At the WC level, NbTi9 [P-6m2] (at 20 GPa) shows a density of states within about 0.2 eV of the Fermi level of 1.143 states/eV per atom.
According to CHGNet 0.3.0 (machine-learned potential), GaInP2 [R-3m] has a volume of 19 Å³ per atom.
According to rigid-ion Morse (force field), monoclinic ZrO2 [P21/c] (-1.5% uniaxial strain along [010]) has an energy relative to the unstrained cell of 1.776 meV/atom and a uniaxial stress, positive in tension of -2.095 GPa.
According to PET-OMat-S (machine-learned potential), MgHf11Si8 [P4/m] has an elastic constant C44 of 112.7 GPa.
According to PBEsol, MnFe4B2P [I4/mcm] (-4.5% biaxial strain in the (100) plane) has a net magnetic moment of 0.9 μB per atom. As measured, unstrained MnFe4B2P (alloy, tetragonal Cr5B3 type, I4/mcm) has a saturation moment per atom of 0.9387 μB (5 K, SQUID magnetometry).
At the CHGNet 0.3.0 (machine-learned potential) level, a 2D sheet of bismuth sulfide shows a lowest optical phonon at the zone centre (negative if imaginary) of 23.96 cm⁻¹.
At the PBEsol level, SnIrSr2O6 [P4/mmm] shows a volume of 13 Å³ per atom.
At the PBEsol level, μ-Co6Nb7 (+2% biaxial strain in the (0001) plane) shows a volume of 14 Å³ per atom.
According to MACE-MPA-0 (machine-learned potential), wakefieldite (yttrium orthovanadate) (+3% uniaxial strain along [110]) has a volume of 14 Å³ per atom. In the lab, unstrained YVO4 (I41/amd) shows a volume of 13.28 Å³/atom (diffraction).
At the LDA level, GaAlNP [P3m1] (+1% uniaxial strain along [0001]) shows a volume of 15 Å³ per atom.
According to r2SCAN, Al3Mg [Cmmm] (+3% biaxial strain in the (001) plane) (remark: doubtful) has an energy relative to the unstrained cell of 9.867 meV/atom.
According to PBE+D3(BJ), AgInF2Cl2 [P4mm] (at 1 GPa) has a density of states within about 0.2 eV of the Fermi level of 0.193 states/eV per atom.